Simulation summary

Formula, Symmetry, Case, Method, Remark, Result, expt.
CuAl3P2Se2, P-4m2, "S substituting for P, 1 in 8", WC, -, calculated max. energy gap near EF 0.666 eV; calculated electronic gap between occupied and empty levels 0.000 eV, -
niobium oxide dibromide, -, "antimony substituting for niobium (Sb_Nb) in a sheet, site fraction 1/8", DFT (LDA), -, valence band maximum below the vacuum level 5.39 eV, -
orthorhombic zinc metasilicate, "Amm2, No. 38", -, PBEsol+D3, -, conduction-band effective mass 0.41 m0, -
tetragonal AlIn2N3, "I-4m2, No. 119", "(100) facet, 8.4 Å slab", DFT-HSE06, -, surface energy 1.68 J m-2, -
monoclinic AlGa4In3Sb8, "Cm, No. 8", "neutral antimony-on-indium antisite (Sb_In) (site 1 of 3), 48-atom host supercell", M08-SO, "doubtful: the step to a band edge, which was taken from another method's bands, may not hold here", calculated electronic gap between occupied and empty levels 0.000 eV, -
tetragonal AlCu2Pt4Ru, "P4/mmm, No. 123", "neutral ruthenium-on-platinum antisite (Ru_Pt), 32-atom cell, chemical potentials of the pure elements", PET-MAD-S 1.6 (machine-learned potential), -, energy of formation 0.61 eV, -
monoclinic AlGaSc2N4, "Pm, No. 6", "neutral scandium-on-aluminum antisite (Sc_Al), 32-atom cell, chemical potentials of the pure elements", DFT-PBEsol, -, energy of formation -0.44 eV, -
SnAs, I4mm, -, PET-OMat-S (machine-learned potential), -, formation energy -0.05 eV atom⁻¹, -
orthorhombic In5N2PAs2, "Imm2, No. 44", "neutral indium-site vacancy (V_In) (next to 3 N), 30-atom cell, chemical potentials of the pure elements", DFT-r2SCAN, -, energy of formation 4.45 eV, -
tetragonal lead iron tantalate, "I4/m, No. 87", "(100) facet, 5.6 Å slab", r2SCAN+rVV10, not the ground state, net magnetic moment μ 0.50 Bohr magnetons per atom, -
Ru2Al3, I4/mmm, "Cr substituting for Al (next to 6 Al and 8 Ru), 1 in 15", DFT-r2SCAN, doubtful: it includes the strain energy of another functional's geometry, ΔE_sub 1.63 eV, -
rhombohedral yttrium bromide, "R-3, No. 148", "isolated sheet, N = 2 layers", rVV10, -, cleavage energy 0.23 J m-2, -
tetragonal TiSr2O3F2, "P4/nmm, No. 129", -, DFT-HSE06, -, length of lattice vector a 3.773 angstrom; cell length c 15.78 angstrom, "a = 3.805, c = 15.566 Å (295 K, powder XRD)"
K2NaTlI4, P2/m, -, DFT-HSE06, -, calculated max. energy gap near EF 4.140 eV; calculated electronic gap between occupied and empty levels 4.140 eV, -
NpOS, P4/nmm, "neutral Np vacancy, 24-atom cell, from the pure elements", DFT-PBEsol, doubtful, energy of formation 5.85 eV, -
monoclinic Ga2In2BAs5, "Cm, No. 8", "nitrogen substituting for arsenic (N_As) (site 2 of 5), site fraction 1/15", HISS, -, calculated max. energy gap near EF 0.960 eV; calculated electronic gap between occupied and empty levels 0.960 eV, -